First-principles data

| compound | space group | case | experimental value | theory | remark | result |
|---|---|---|---|---|---|---|
| NiTi | P2_1/m | (010) plane strained biaxially by -3% | - | PET-MAD-S 1.6 (machine-learned potential) | without LO-TO splitting | top zone-centre optical mode 264 cm⁻¹ |
| WTi3Si4 | Pmm2 | (010) plane strained biaxially by -0.5% | - | PW91 | - | calculated band-gap energy 0.00 eV |
| ZnGeO2 | C2/m | - | - | LDA | - | average electron effective mass 0.21 mₑ |
| Ca2AuAg | Fm-3m | - | - | LDA | - | density of electronic states g(E) within roughly 0.2 eV on either side of the Fermi level 0.644 states/eV per atom; Fermi-surface average of vF 6.661 10⁵ m/s |
| ordered In0.5Ga0.5P0.5As0.5 | Pm | - | - | WC | - | calculated band-gap energy 0.21 eV |
| SiGa | F-43m | - | - | PBEsol | - | crystal density 3.733 g cm⁻³ |
| α-Fe | - | - | Debye temperature = 467 K (α, bcc) | PBEsol | - | elastic-constant Debye temperature TD 523.3 K |
| Sn3GeSi2N8 | Pm | +1.5% biaxial strain in the (010) plane, other dimensions held | - | PBEsol | - | strain-induced change in total energy 6.255 meV atom⁻¹; mean in-plane normal stress in the tension-positive convention 5.085 GPa |
| SnCdO2 | P4mm | - | - | PBE+D3(BJ) | - | mean atomic volume 17.0 Å³/atom |
| MgAl2TiO6 | R-3 | - | - | PBEsol | - | calculated direct band gap 3.387 eV |
| AgCuIn | P3m1 | fixed NiCuIn cell | - | PBE | - | calculated band-gap energy 0.00 eV |
| WMo2 | P-3m1 | (0001) plane strained biaxially by +0.5% | - | r2SCAN | - | density of electronic states g(E) within roughly 0.2 eV on either side of the Fermi level 0.505 states/eV per atom; Fermi-surface average of vF 7.927 10⁵ m/s; strain-induced change in total energy 1.030 meV atom⁻¹; mean in-plane normal stress in the tension-positive convention 2.425 GPa |
| In3GaN4 | Cm | +1.2% biaxial strain in the (001) plane | - | CHGNet 0.3.0 (machine-learned potential) | - | strain-induced change in total energy 1.605 meV atom⁻¹; mean in-plane normal stress in the tension-positive convention 1.404 GPa |
| ScCu2GaO4 | P-3m1 | +3% (0001) biaxial strain, out-of-plane dimension fixed | - | MACE-MPA-0 (machine-learned potential) | - | lowest q = 0 optical phonon frequency ν_opt (minus sign if imaginary) 52.69 cm⁻¹ |
| 1T-TiSe2 | - | - | - | MACE-MPA-0 (machine-learned potential) | doubtful: it includes the strain energy of another functional's geometry | ΔHf -1.09 eV atom⁻¹ |
| Zr2Ag | I4/mmm | at 1.5 GPa | - | WC | - | density of electronic states g(E) within roughly 0.2 eV on either side of the Fermi level 0.665 states/eV per atom; Fermi-surface average of vF 4.112 10⁵ m/s |
| AgCoO2 | R-3m | - | - | WC | - | mean atomic volume 10.5 Å³/atom |
| MoP | P-6m2 | (0001) plane strained biaxially by -1% | unstrained MoP (P-6m2): volume = 14.35 Å³/atom (diffraction) | PBEsol | - | mean atomic volume 14.0 Å³/atom |
| PtZnO2 | P4/nmm | -1.5% biaxial strain in the (001) plane | - | rev-vdW-DF2 | doubtful | average electron effective mass 0.21 mₑ |
| MgZnO2 | R3m | +1.2% biaxial strain in the (0001) plane | - | PBEsol | without LO-TO splitting | top zone-centre optical mode 530 cm⁻¹ |
| sulvanite-type Cu3VSe4 | - | - | - | r2SCAN | - | calculated band-gap energy 0.99 eV |
| TiGeSi | Fdd2 | at 1.5 GPa | - | PBE | - | first-shell Ti bond distance (max.) 2.837 Å; volumetric change -1.170 % |
| wurtzite AlN | P6_3mc | +1% (0001) biaxial strain, out-of-plane dimension fixed | - | PET-MAD-S 1.6 (machine-learned potential) | - | strain-induced change in total energy 3.139 meV atom⁻¹; mean in-plane normal stress in the tension-positive convention 4.724 GPa |
| rock-salt AgF | Fm-3m | +1% biaxial strain in the (110) plane, other dimensions held | - | LDA | doubtful | density of electronic states g(E) within roughly 0.2 eV on either side of the Fermi level 0.264 states/eV per atom |